{"compound": "NaMgAs", "space_group": "P4/nmm", "method": "DFT-PBEsol", "calculated band gap [eV]": 1.01}
{"compound": "WSSe", "space_group": "P-6m2", "method": "DD-r²SCANH", "calculated band gap [eV]": 1.42, "measured": "WSSe (P3m1): optical gap = 1.9 eV (film, 1 layer, 0 K, photoluminescence)"}
{"compound": "Na2LiInI4", "space_group": "I4/mmm", "method": "DFT-PBEsol", "volume [Å³/atom]": 33.4}
{"compound": "Sr2PtO4", "space_group": "Imma", "method": "DFT-PBEsol", "lowest optical phonon at the zone centre (negative if imaginary) [cm⁻¹]": 71.70}
{"compound": "Re2Al", "space_group": "I4/mmm", "method": "MS0", "volume [Å³/atom]": 14.0}
{"compound": "TiGeSn2S4Se4", "space_group": "P1", "method": "r²SCAN+D3(BJ)", "density [g/cm³]": 4.728, "mean distance to the nearest neighbour [Å]": 2.442, "lattice constant a [Å]": 7.015, "lattice constant b [Å]": 7.131, "lattice constant c [Å]": 7.327, "mean distance from Ge to its 6 nearest neighbours [Å]": 2.584}
{"compound": "B4CO4", "space_group": "I-4", "method": "SevenNet-l3i5+D3(BJ) (machine-learned potential)", "formation energy [eV/atom]": -1.76}
{"compound": "ordered HgIn0.5Al0.5Cl2", "space_group": "Cm", "method": "HISS", "calculated band gap [eV]": 1.10}
{"compound": "AgMnO2", "space_group": "P2/c", "method": "DFT-HSE06", "calculated band gap [eV]": 0.00, "measured": "AgMnO2 (C2/m): band gap = 1.43 eV (powder, indirect optical transition)"}
{"compound": "TiPtS3Se", "space_group": "P3m1", "method": "rVV10", "density of states within about 0.2 eV of the Fermi level [states/eV per atom]": 0.684, "spin polarisation near the Fermi level [%]": 35.13, "shear modulus (Hill average) [GPa]": 9.69, "Young's modulus (Hill average) [GPa]": 27.25, "elastic constant C11 [GPa]": 97.97, "elastic constant C12 [GPa]": 50.80}
{"compound": "Ti2CuAl5", "space_group": "P4/mmm", "method": "DFT-PBEsol", "bulk modulus [GPa]": 113}
{"compound": "SiO2", "space_group": "C2", "system": "-1.5% uniaxial strain along [100]", "method": "DFT (LDA)", "volume [Å³/atom]": 16.3, "measured": "unstrained SiO2 (P3221): volume = 12.56 Å³/atom (298 K, diffraction)"}
{"compound": "Hf2RuRh", "space_group": "Fm-3m", "method": "SCAN", "formation energy [eV/atom]": -0.93}
{"compound": "RbInS2", "space_group": "R-3m", "method": "DFT-PBEsol", "static dielectric constant": 13.0}
{"compound": "ordered Si0.5Sn0.5", "space_group": "P63mc", "system": "-1% biaxial strain in the (0001) plane", "method": "r²SCAN+D3(BJ)+SOC", "volume [Å³/atom]": 26.4}
{"compound": "ordered Mg0.5Zn0.5BeS2", "space_group": "P-42m", "method": "DFT-HSE06", "calculated band gap [eV]": 4.23}